Simulation summary

optB88-vdW predicts that PdCs<sub>2</sub>Br<sub>3</sub>Cl in Amm2 has a volume per atom of 40.3 A^3/atom. PBEsol predicts that ReW in Cmmm (-1% (100) biaxial strain) has a volume per atom of 15.1 A^3/atom. PBE predicts that Ni<sub>4</sub>GeSi<sub>3</sub> in R3 (+3% (10-10) biaxial strain) has a volume per atom of 12.4 A^3/atom. PBE+U gives RbLuV2O7 in P4/mmm a volume per atom of 13.3 A^3/atom. PBE gives Sn<sub>4</sub>PbBa<sub>3</sub>O<sub>12</sub> in Pmm2 a volume per atom of 14.9 A^3/atom. PET-OMat-S (machine-learned potential) predicts that NaNbS2 in P63/mmc has a volume per atom of 18.2 A^3/atom. Experiment gives it a volume of 17.81 Å³/atom (diffraction). MACE-MPA-0 (machine-learned potential) predicts that Co<sub>3</sub>Ti<sub>3</sub>Ge<sub>2</sub>Si in P-6 (-0.75% (10-10) biaxial strain) has a volume per atom of 13.5 A^3/atom. AM05 gives InF<sub>3</sub> in R-3c a volume per atom of 14.2 A^3/atom. In the lab, it shows a volume of 15.19 Å³/atom (diffraction). PBEsol predicts that ZrTiGe<sub>2</sub>O<sub>8</sub> in I-4m2 has a volume per atom of 11.1 A^3/atom. SCAN gives hexagonal diamond Si in P63/mmc a volume per atom of 20.0 A^3/atom. When Si (Fd-3m) is measured, the volume is 20.02 Å³/atom (300 K, diffraction). r²SCAN+D4 gives AlGa<sub>2</sub>P<sub>3</sub> in P3m1 a volume per atom of 20.1 A^3/atom. rSCAN gives Sn<sub>3</sub>Se<sub>2</sub>Te in P-3m1 (+1.5% (0001) biaxial strain) a volume per atom of 29.2 A^3/atom. MACE-MPA-0 (machine-learned potential) predicts that Cu<sub>2</sub>S in Pn-3m has a volume per atom of 20.4 A^3/atom. In experiments on Cu2S (P43212), the volume is 15.02 Å³/atom (diffraction). LDA predicts that TiWMoAl in F-43m has a volume per atom of 14.9 A^3/atom. PET-MAD-S 1.6+D3(BJ) (machine-learned potential) predicts that monoclinic Ga<sub>2</sub>O<sub>3</sub> has a volume per atom of 10.4 A^3/atom. In experiments on it, the volume is 10.44 Å³/atom (273 K, diffraction). PBE predicts that hcp Fe (remark: not the ground state; doubtful) has a volume per atom of 10.2 A^3/atom. When Fe (Im-3m) is measured, the volume is 11.73 Å³/atom (diffraction). PET-OMat-S (machine-learned potential) predicts that Cr<sub>3</sub>Si in Fm-3m has a volume per atom of 11.8 A^3/atom. As measured, Cr3Si (Pm-3n) has a volume of 11.81 Å³/atom (diffraction). SevenNet-0+D3(BJ) (machine-learned potential) predicts that AlBN<sub>2</sub> in P-3m1 (at 0.5 gigapascals) has a volume per atom of 11.2 A^3/atom. PBE predicts that NbNaO<sub>3</sub> in R3m has a volume per atom of 12.7 A^3/atom. As measured, NbNaO3 (Pbcm) has a volume of 11.92 Å³/atom (diffraction). PBEsol predicts that RuW in P4/mmm has a volume per atom of 14.5 A^3/atom. PBEsol predicts that Si<sub>3</sub>C in P-4m2 has a volume per atom of 14.6 A^3/atom. MACE-MPA-0+D3(BJ) (machine-learned potential) gives TiHfSr<sub>2</sub>O<sub>6</sub> in P4/m a volume per atom of 12.9 A^3/atom. MACE-MPA-0+D3(BJ) (machine-learned potential) predicts that HfSi<sub>2</sub>O<sub>6</sub> in C2 has a volume per atom of 15.4 A^3/atom. SevenNet-l3i5 (machine-learned potential) predicts that SnGe<sub>3</sub> in P-4m2 has a volume per atom of 26.3 A^3/atom. PBEsol gives V<sub>2</sub>HfN<sub>3</sub> in P-3m1 a volume per atom of 9.4 A^3/atom. MACE-MPA-0 (machine-learned potential) gives LaB<sub>12</sub>Ge in P4/mmm a volume per atom of 10.3 A^3/atom. SevenNet-l3i5 (machine-learned potential) gives CoFeC<sub>2</sub>O<sub>6</sub> in R-3 a volume per atom of 9.9 A^3/atom. PET-OMat-S (machine-learned potential) predicts that Sn3Ge5 in Pm has a volume per atom of 28.6 A^3/atom. PBE predicts that cubic BaZrO3 in Pm-3m (+0.5% uniaxial strain along [111]) has a volume per atom of 15.2 A^3/atom. Measurements on unstrained BaZrO3 (Pm-3m) find a volume of 14.73 Å³/atom (diffraction). PBE gives Co<sub>2</sub>VTi in Pmm2 (+2.4% (001) biaxial strain) a volume per atom of 12.7 A^3/atom. MACE-MPA-0 (machine-learned potential) predicts that Ta3SnS6 in P63/mcm (-2.4% biaxial strain in the (11-20) plane) has a volume per atom of 20.9 A^3/atom. r²SCAN gives Mg<sub>2</sub>SiO<sub>4</sub> in P-3m1 (+2% strain applied along the [0001] axis) a volume per atom of 10.5 A^3/atom. Experimentally, unstrained Mg2SiO4 (Pnma) has a volume of 10.37 Å³/atom (295 K, diffraction).